[DFT (r2SCAN)] monoclinic Zr28Ti8CoIn8Pb8C20Bi3 (Cm): volume = 18.2 Å³/atom
[DFT (r2SCAN)] rhombohedral Ag15Hg(AsO4)(SO4)3Te4 (R3): magnetic moment = 0.00 μB/atom
[DFT (r2SCAN)] tetragonal intermetallic Ta4Os (I4/m): bulk modulus = 242 GPa
[DFT (r2SCAN)] Y4Pd7Pt8 (P4/m), interstitial He: change of the cell's net moment with one He atom added = 0.00 μB
[r2SCAN+rVV10] tetragonal BaY6ThON7(001) surface (P4/mmm): surface energy = 0.19 J/m2
[DFT (r2SCAN)] orthorhombic ZnTa2O6(010) surface: surface energy = 1.28 J/m2
[r2SCAN+rVV10] triclinic MgCdGe2AsP3 (P1): volume = 22.6 Å³/atom
[DFT (r2SCAN)] hexagonal titanium vanadium gold carbide Ti4V2Au5C5 (P63/mmc): magnetic moment = 0.00 μB/atom
[PBEsol, at the ground state's structure] tetragonal SrCa2AlO4F (I4/mcm): estimated depth of Ce³⁺'s 5d level below the conduction band = 1.18 eV
[hybrid DFT (HSE06)] HfSn2S6 (P-31m): calculated least direct gap = 1.97 eV, density = 4.18 g/cm³, energy above competing phases = 61 meV/atom
[DFT (r2SCAN)] hexagonal zirconium tungsten oxide ZrW3O8 (P63mc): formation energy = -2.40 eV/atom
[PET-MAD] cubic intermetallic Ba2La2Bi3(211) surface (I213): adsorption energy of whole N2 by a learned potential, which relaxed the structures = -2.18 eV
[r2SCAN+rVV10] tetragonal Cu2BeSiTe4 (I-4): density = 5.67 g/cm³, energy above competing phases = 6 meV/atom, cohesive energy = 3.57 eV/atom
[MS2] Ba4Nb2O9 (P2/c): volume = 17.1 Å³/atom
[r2SCAN+U] monoclinic lead cobalt fluoride PbCo7F16 (C2): volume = 11.6 Å³/atom
[DFT (r2SCAN)] Pt3InSn5 (Imm2): magnetic moment = 0.00 μB/atom
[G₀W₀@r2SCAN (with r2SCAN's spin-orbit coupling added)] PbS2 (P-3m1): calculated least direct gap by G0W0 with spin-orbit coupling = 0.88 eV, calculated excess of the least direct gap over the band gap by G0W0 with spin-orbit coupling = 0.08 eV
[r2SCAN+rVV10] NaW2O4F5 (P1): magnetic moment = 0.00 μB/atom
[hybrid DFT (HSE06)] orthorhombic RaSiSe3 (Pnma): calculated band gap = 2.96 eV
[DFT (r2SCAN)] rhombohedral tungsten oxide WO3 (R3c): volume = 13.5 Å³/atom [experiment: WO3 (P21/c): volume = 13.24 Å³/atom (diffraction)]
[r2SCAN+U] monoclinic GdZn7Ni11AlO32 (Cm): density = 5.80 g/cm³, energy above competing phases = 100 meV/atom
[DFT (r2SCAN)] CdPt3O6 (Cmmm): volume = 11.7 Å³/atom
[RPBE] orthorhombic Ni8PdPt3Ir4O32(010) surface (Pmm2), slab: large: adsorption energy of H by RPBE = -1.87 eV
[DFT (r2SCAN)] orthorhombic CdZnSeS (P2221): binding energy of a hydrogen-like donor = 22.8 meV, orbital radius of a hydrogen-like donor = 33.2 Å, static permittivity that screens a point charge = 9.5